Calculated properties

Task: estimate the GGA-PBEsol result for Al5N2P3 (Imm2).
Answer: atomic volume 16 Å3/atom

Q: What does GGA-PBEsol give for AgBC (P63/mmc)?
A: The atomic volume is 10 Å3/atom.

Task: estimate the SevenNet-0 (machine-learned potential) result for ScInZn4O7 (P63/mmc).
Answer: atomic volume 13 Å3/atom

Q: What does r²SCAN give for Ti2LaCaO6 (Fm-3m) (pressurized to 4.5 GPa)?
A: The atomic volume is 12 Å3/atom.

Experiment gives unstrained PbO2 (Pbcn) a volume of 13.49 Å³/atom (diffraction).
Q: What does LDA give for scrutinyite (lead(IV) oxide) (-1% isotropic strain within the (100) plane) (remark: doubtful: it relaxed to a cell whose proportions differ from the given one's by over 8%)?
A: The atomic volume is 13 Å3/atom.

Task: estimate the GGA-PBEsol result for WNb3O8 (Cmmm) (pressurized to 6 GPa).
Answer: atomic volume 11 Å3/atom

Q: What does GGA-PBE give for nickel gallate (R3m) (uniaxial strain ε = +1.5% along [0001])?
A: The atomic volume is 11 Å3/atom.

Q: What does GGA-PBEsol give for SnZnCu2S3Se (P1) (P1-type order, 42% pairs of dissimilar atoms)?
A: The atomic volume is 20 Å3/atom.

Q: What does PET-OMat-S (machine-learned potential) give for Bi2Cu2AgNi3 (Pmm2)?
A: The atomic volume is 16 Å3/atom.

Task: estimate the PET-OMAD-S+D3(BJ) (machine-learned potential) result for Sb3AsSe3 (R3m) (uniaxial strain ε = +2.4% along [1-100]).
Answer: atomic volume 26 Å3/atom

Task: estimate the PET-OMAD-S (machine-learned potential) result for ordered HgS0.625Se0.375 (P3m1).
Answer: atomic volume 27 Å3/atom

Experimentally, In3Ni2 (P-3m1) has a volume of 17.65 Å³/atom (diffraction).
Q: What does GGA-PBEsol give for In3Ni2 (P-3m1)?
A: The atomic volume is 17 Å3/atom.